First-principles data

According to DFT-PBEsol, Mo2Co2Ni [I4/mmm] (+1.5% biaxial strain in the (110) plane) has a perpendicular strain ε$_{⊥}$ along the (110) normal of -2.241 %.
At the DFT (LDA) level, InAlNSb [P3m1] (-1% uniaxial strain along [0001]) shows an atomic volume of 21 Å^3/atom.
At the DFT (r2SCAN) level, tetragonal HfNbO4 [No. 115] shows an E$_{f}$ of -3.2 eV per atom.
At the PET-MAD-S 1.6 (machine-learned potential) level, TaWMoN$_{3}$ [P3m1] ((0001)-plane biaxial strain: -1%) shows a strain energy of 3.454 meV per atom and an average of the two in-plane principal stresses (tension taken as positive) of -5.483 GPa.
According to DFT-PBEsol, RhPt [R-3m] ((10-10)-plane biaxial strain: -3%) has an electronic density of states near the Fermi level (within about 0.2 eV) of 1.541 states/eV per atom, a mean Fermi speed of 4.521 10⁵ m/s, a strain energy of 38.85 meV per atom and an average of the two in-plane principal stresses (tension taken as positive) of -15.11 GPa.
At the DFT-PBE level, MnNiP [P-62m] ((0001) plane strained biaxially by +1.6%, remaining dimensions unchanged) shows a ⟨d$_{NN}$⟩ of 2.287 Å, a shortest Mn–neighbor distance in the first coordination shell of 2.363 Å and a maximum distance from Mn to its first-shell neighbors of 2.704 Å.
At the DFT (r2SCAN) level, CdS (cadmium sulphide) [P6$_{3}$mc] (lattice parameters set to CdSe values) shows a calculated minimum direct band gap of 1.303 eV. In the lab, unstrained CdS (wurtzite, P63mc) shows a band gap of 2.41 eV (300 K).
At the DFT-PBE level, corundum-type titanium(III) oxide (+0.5% strain applied along the [11-20] axis) shows an a of 5.104 Å, a ρ of 4.524 g/cm3 and a ⟨d$_{NN}$⟩ of 2.022 Å. Measurements on unstrained Ti2O3 (corundum, R-3c) find a = 5.149, c = 13.642 Å (298 K). Measurements on unstrained Ti2O3 (hexagonal, R-3c) find a density of 4.6 g/cm³ (theoretical density).
According to rev-vdW-DF2, Ge2As2Te5 [P-3m1] (-3.6% biaxial strain in the (0001) plane, other dimensions held) has a ⟨d$_{NN}$⟩ of 2.861 Å, a shortest Te–neighbor distance in the first coordination shell of 2.813 Å and a maximum distance from Te to its first-shell neighbors of 2.970 Å.
At the DFT-PBEsol level, Ga$_{3}$V$_{3}$N$_{8}$ [P-6] ((0001)-plane biaxial strain: +1%) shows a calculated band gap of 0.0 eV.
At the DFT-PBEsol level, NiZnGa$_{2}$ [P-3m1] shows a density of states at the Fermi level of 0.498 states/eV per atom and a mean Fermi speed of 8.056 10⁵ m/s.
At the MS2 level, SnGe [R-3m] shows an electronic density of states near the Fermi level (within about 0.2 eV) of 0.153 states/eV per atom and a mean Fermi speed of 4.934 10⁵ m/s.
At the WC level, RhAl$_{3}$ [P-6m2] shows an electronic density of states near the Fermi level (within about 0.2 eV) of 0.485 states/eV per atom.
According to PBE+D3(BJ), orthorhombic arsenic (at p = 0.5 GPa) has an a of 3.744 Å, a unit cell dimension b of 10.79 Å, a c-axis length of 4.231 Å, a ρ of 5.823 g/cm3, a ⟨d$_{NN}$⟩ of 2.492 Å and a shortest As–neighbor distance in the first coordination shell of 2.492 Å. In experiments on As (Cmce), a = 3.63, b = 10.96, c = 4.45 Å (diffraction, on the paper's own axes). In experiments on As (arsenolamprite, Cmce) at ambient pressure, the density is 5.577 g/cm³ (X-ray density).
At the PET-MAD-S 1.6 (machine-learned potential) level, InAuSb$_{2}$ [P3m1] shows a stiffness matrix element C44 of 6.10 GPa, a Poisson's ratio (Voigt–Reuss–Hill average) of 0.437, a longitudinal wave velocity of the polycrystalline aggregate of 2.868 km s⁻¹, a speed of sound (shear waves, polycrystal) of 0.961 km s⁻¹ and a Debye temperature (elastic) of 102.7 K.
According to GFN1-xTB (tight binding), ordered In$_{0.5}$Ga$_{0.5}$N [R3m] (+0.5% strain applied along the [0001] axis) has an atomic volume of 15 Å^3/atom.